First-principles data

| Compound | Space group | Case | Method | Remark | Result | measured |
|---|---|---|---|---|---|---|
| hexagonal AuCaAs | #194 | - | PBEsol | without LO-TO splitting | highest zone-center phonon 215 cm⁻¹ | - |
| trigonal MoSSe | #164 | under uniaxial strain of +1.5% in the [0001] direction | PBE+D3(BJ) | - | theoretical smallest direct gap 1.608 eV | - |
| rock-salt TiN | Fm-3m | +0.5% uniaxial strain along [111] | MEAM (force field) | without LO-TO splitting | highest zone-center phonon 473 cm⁻¹ | - |
| rock salt lithium iodide | - | under 3 GPa | GW (G0W0 from PBE) | - | theoretical smallest direct gap 6.502 eV | LiI (Fm-3m) at ambient pressure: band gap 5.9 eV |
| HfSnO4 | P-4m2 | - | PBEsol | without LO-TO splitting | highest zone-center phonon 679 cm⁻¹ | - |
| BaCrSb2 | I4/mmm | at 4 GPa | optB88-vdW | - | magnetic moment 0.00 μB per atom | - |
| tetragonal SnAl2BaO6 | #123 | - | rSCAN | - | density of states within about 0.2 eV of the Fermi level 0.162 states/eV per atom | - |
| orthorhombic ordered Hf0.5Zr0.5WMo | #44 | +1.5% (001) biaxial strain | PBEsol | - | lattice constant a 5.384 Å; lattice constant b 5.434 Å; lattice constant c 7.413 Å; density 12.70 g/cm³; mean distance to the nearest neighbour 2.804 Å; shortest distance from Zr to its first shell of neighbours 3.088 Å | - |
| Nb5TiN6 | P-3m1 | - | r2SCAN+SOC | - | density of states within about 0.4 eV of the Fermi level 0.451 states/eV per atom | - |
| omeiite (OsAs2) | #58 | - | PBE | - | volume 17.4 Å³ per atom | volume 16.82 Å³/atom (diffraction) |
| Ni6In2BiSb | Pmm2 | -0.5% biaxial strain in the (100) plane | PET-OMat-S (machine-learned potential) | - | volume 16.2 Å³ per atom | - |
| rhombohedral AsSbSTe2 | #160 | - | PBEsol+D3(BJ) | doubtful: it includes the strain energy of another functional's geometry | formation energy -0.01 eV per atom | - |
| gamma-copper monoiodide | - | - | r2SCAN | - | theoretical smallest direct gap 1.617 eV | band gap 2.95 eV |
| orthorhombic ordered In0.5Al0.5P0.75As0.25 | #38 | - | HSE06@PBE | - | theoretical band gap 1.90 eV | - |
| monoclinic ZnHg2S2Se | #8 | - | LDA | - | density 7.162 g/cm³; mean distance to the nearest neighbour 2.396 Å; lattice constant a 13.46 Å; lattice constant b 4.015 Å; lattice constant c 5.778 Å; β of the conventional cell 115.1 ° | - |
| hexagonal TaVSe4 | #187 | +0.8% (0001) biaxial strain | PBEsol | - | density of states within about 0.2 eV of the Fermi level 0.629 states/eV per atom; spin polarisation near the Fermi level -23.06 %; largest spin moment on one atom 1.109 μB | - |
| trigonal InAl5N6 | #157 | +1.5% (0001) biaxial strain | HSE06 | - | theoretical band gap 3.95 eV | - |
| cubic PbFCl | #216 | - | HSE06 | - | theoretical smallest direct gap 5.223 eV | PbFCl (P4/nmm): band gap 5.2 eV (single crystal, reflection spectroscopy) |
| K2PbClF6 | Fm-3m | - | r2SCAN | - | density 3.387 g/cm³; mean distance to the nearest neighbour 2.394 Å; lattice constant a 9.483 Å; mean distance from the K site to its 12 nearest neighbours 3.365 Å | - |
| cubic Li2S (dilithium sulfide) | #225 | under 4 GPa | PBEsol | doubtful | lattice constant a 5.544 Å; mean distance to the nearest neighbour 2.401 Å | Li2S (fluorite, Fm-3m) at ambient pressure: a = 5.7 Å |
| TiMo2 | I4/mmm | - | EAM (force field) | - | lowest optical phonon at the zone centre (negative if imaginary) 177.9 cm⁻¹ | - |
| orthorhombic GaB3N3P | #25 | - | GFN1-xTB (tight binding) | - | volume 12.0 Å³ per atom | - |
| cubic Cs2SnI6 (dicesium tin hexaiodide) | #225 | - | PET-MAD-S 1.6 (machine-learned potential) | - | volume 44.9 Å³ per atom | volume 43.67 Å³/atom (293 K, diffraction) |
| hexagonal Hf2N2S | #194 | - | HSE06@PBE | - | theoretical band gap 1.90 eV | - |
| ScAlSi2O7 | C2 | - | SevenNet-l3i5 (machine-learned potential) | - | shear modulus (Hill average) 72.66 GPa; Young's modulus (Hill average) 190.3 GPa; Poisson's ratio (Hill average) 0.309; longitudinal speed of sound in a polycrystal 8.828 km/s; transverse speed of sound in a polycrystal 4.637 km/s; elastic Debye temperature 700.1 K | - |
| Pb2Cd3S4Se | Imm2 | -0.75% biaxial strain in the (001) plane | rev-vdW-DF2 | - | electron effective mass 1.18 electron masses | - |
| GaAl7 | Cmmm | -2% uniaxial strain along [010] | PBE | - | density of states within about 0.2 eV of the Fermi level 0.415 states/eV per atom | - |
| rhombohedral ZnSnO3 (zinc tin trioxide) | #155 | - | PBE+D3(BJ) | - | formation energy -1.46 eV per atom | - |
| rhombohedral InSb3S6 | #160 | - | vdW-DF-C09 | - | electron effective mass 0.22 electron masses | - |
| LuCN | C2/m | - | PBEsol | - | formation energy -0.57 eV per atom | - |
| monoclinic ordered GaP0.75As0.25 | #8 | under uniaxial strain of +3% in the [010] direction | PBE | - | lattice constant a 13.01 Å; lattice constant b 4.054 Å; lattice constant c 6.754 Å; density 4.237 g/cm³; mean distance to the nearest neighbour 2.395 Å; shortest distance from P to its first shell of neighbours 2.374 Å | - |
| hexagonal SrO (strontium monoxide) | #194 | initial space group P63/mmc | MACE-MPA-0 (machine-learned potential) | - | energy relative to the rocksalt structure 47.06 meV/atom | - |